Computed values

When Nb$_{2}$ZrCN$_{2}$ (space group I4/mmm, tetragonal) is calculated with PET-OMat-S (machine-learned potential), the elastic tensor component C$_{44}$ is 113.9 GPa, the Hill-averaged Poisson ratio is 0.263, the isotropic aggregate V$_{P}$ is 7.682 km/s, the polycrystalline transverse sound velocity is 4.357 km/s and the Θ$_{D}$ (elastic) is 636.2 K.
When CoPtNi$_{6}$ (space group P4/mmm, tetragonal) is calculated with EAM (force field), the elastic tensor component C$_{44}$ is 112.3 GPa.
When HfNbC$_{2}$ (space group P4/mmm, tetragonal) is calculated with PET-MAD-S 1.6 (machine-learned potential), the elastic tensor component C$_{44}$ is 138.5 GPa, the Hill-averaged Poisson ratio is 0.215, the isotropic aggregate V$_{P}$ is 6.834 km/s, the polycrystalline transverse sound velocity is 4.119 km/s and the Θ$_{D}$ (elastic) is 596.3 K.
We ran PET-OMAD-S+D3(BJ) (machine-learned potential) on InGaB2N4 (space group P-42m) and found that its elastic tensor component C$_{44}$ is 107.0 GPa.
When rock-salt NbN is calculated with GGA-PBE, the elastic tensor component C$_{44}$ is 75.58 GPa, the Hill-averaged Poisson ratio is 0.320, the isotropic aggregate V$_{P}$ is 7.628 km/s, the polycrystalline transverse sound velocity is 3.924 km/s and the Θ$_{D}$ (elastic) is 589.7 K. In the lab, NbN (Fm-3m) shows a C44 of 117 GPa (295 K, neutron scattering), a Poisson's ratio of 0.26 (sound velocity) and a Debye temperature of 363 K (calorimetric, heat capacity). In the lab, NbN (hexagonal epsilon-NbN, P63/mmc) shows a longitudinal speed of sound of 8.77 km/s (ceramic, 300 K, ultrasonic interferometry) and a transverse speed of sound of 4.91 km/s (ceramic, 300 K, ultrasonic interferometry).
We ran GGA-PBE on Au and found that its elastic tensor component C$_{44}$ is 26.38 GPa. Measurements on it find a C44 of 42 GPa (fcc, 298 K).
When Te-I is calculated with PBE+D3(BJ) (remark: doubtful), the elastic tensor component C$_{44}$ is 51.39 GPa and the Hill-averaged Poisson ratio is 0.230. In the lab, Te (P3121) shows a C44 of 31.2 GPa (trigonal, single crystal, constant electric field) and a Poisson's ratio of 0.33 (hexagonal).
When ZrTiMoN$_{3}$ (space group P3m1, trigonal) is calculated with MACE-MPA-0 (machine-learned potential), the elastic tensor component C$_{44}$ is 128.0 GPa.
When rock-salt NbC (space group Fm-3m) is calculated with GGA-PBE, the elastic tensor component C$_{44}$ is 172.3 GPa, the Hill-averaged Poisson ratio is 0.221, the isotropic aggregate V$_{P}$ is 8.674 km/s, the polycrystalline transverse sound velocity is 5.189 km/s and the Θ$_{D}$ (elastic) is 760.0 K. Experimentally, it has a C44 of 150 GPa (rock salt, single crystal), a Poisson's ratio of 0.22 (298 K) and a Debye temperature of 761 K (NaCl type, calorimetric).
We ran GGA-PBEsol on beta-MoSi2 (space group P6222) and found that its elastic tensor component C$_{44}$ is 149.4 GPa.
We ran PET-OMat-S (machine-learned potential) on In$_{2}$AlN$_{3}$ (space group P3m1, trigonal) and found that its elastic tensor component C$_{44}$ is 55.24 GPa, its Hill-averaged Poisson ratio is 0.292, its Vickers hardness H$_{V}$ from an empirical formula is 9.939 GPa, its isotropic aggregate V$_{P}$ is 6.203 km/s, its polycrystalline transverse sound velocity is 3.363 km/s and its Θ$_{D}$ (elastic) is 461.4 K.
We ran GGA-PBEsol on Ge2SeTe (space group P4/mmm) (at 1.5 GPa) and found that its elastic tensor component C$_{44}$ is 26.72 GPa, its Hill-averaged Poisson ratio is 0.217, its isotropic aggregate V$_{P}$ is 4.500 km/s, its polycrystalline transverse sound velocity is 2.705 km/s and its Θ$_{D}$ (elastic) is 312.4 K.
We ran MACE-MPA-0 (machine-learned potential) on Mg$_{2}$Hg$_{2}$S$_{3}$Se (space group R3m, rhombohedral) and found that its elastic tensor component C$_{44}$ is 13.72 GPa, its Hill-averaged Poisson ratio is 0.351, its isotropic aggregate V$_{P}$ is 3.807 km/s, its polycrystalline transverse sound velocity is 1.822 km/s and its Θ$_{D}$ (elastic) is 205.6 K.
When Hg$_{2}$SSe (space group P3m1, trigonal) is calculated with GGA-PBEsol, the elastic tensor component C$_{44}$ is 12.11 GPa, the Hill-averaged Poisson ratio is 0.378, the isotropic aggregate V$_{P}$ is 3.081 km/s, the polycrystalline transverse sound velocity is 1.365 km/s and the Θ$_{D}$ (elastic) is 152.4 K.
When CdGaAlSe4 (space group I-4) is calculated with SevenNet-0 (machine-learned potential), the elastic tensor component C$_{44}$ is 22.45 GPa, the Hill-averaged Poisson ratio is 0.269, the isotropic aggregate V$_{P}$ is 3.247 km/s, the polycrystalline transverse sound velocity is 1.825 km/s and the Θ$_{D}$ (elastic) is 201.8 K.
When Mg$_{2}$AgZn (space group Fm-3m, cubic) is calculated with rev-vdW-DF2, the elastic tensor component C$_{44}$ is 47.12 GPa and the Hill-averaged Poisson ratio is 0.321.